Computed values

We ran DFT (r2SCAN) on pyrochlore neodymium zirconate and found that its compressional wave velocity v_p is 6.90 km s⁻¹.

When L12 NbRh3 is calculated with MS2, the volume is 14 Å3/atom. Experimentally, NbRh3 (Pm-3m) has a volume of 14.34 Å³/atom (diffraction).

We ran RPBE on dimolybdenum carbide in Pbcn and found that its lattice parameter a is 4.763 angstrom, its lattice parameter b is 6.087 angstrom and its unit cell dimension c is 5.245 angstrom. Measurements on it find a = 4.737, b = 6.032, c = 5.202 Å (powder XRD, on the paper's own axes).

When RbPb2Br5 in I4/mcm is calculated with PBE+D3, the lattice parameter a is 8.429 angstrom and the unit cell dimension c is 14.483 angstrom. Experimentally, it has a = 8.43, c = 14.5 Å (K3_4).

When hexagonal Laves phase ScOs2 is calculated with DFT (r2SCAN), the lattice parameter a is 5.191 angstrom and the unit cell dimension c is 8.504 angstrom. In the lab, ScOs2 (P63/mmc) shows a = 5.179, c = 8.484 Å (C14).

When Cs2Cd3Te4 in Ibam (structure from r2SCAN with the rVV10 vdW correction) is calculated with PBE0, the calculated band gap E_g is 3.1 eV. Experiment gives it a band gap of 2.45 eV (single crystal, direct, undoped).

We ran DFT-LDA on hcp chromium monohydride and found that its total magnetic moment per atom is 0.0 μB per atom.

When bcc vanadium is calculated with BEEF-vdW, the volume is 14 Å3/atom. Experiment gives it a volume of 13.83 Å³/atom (diffraction).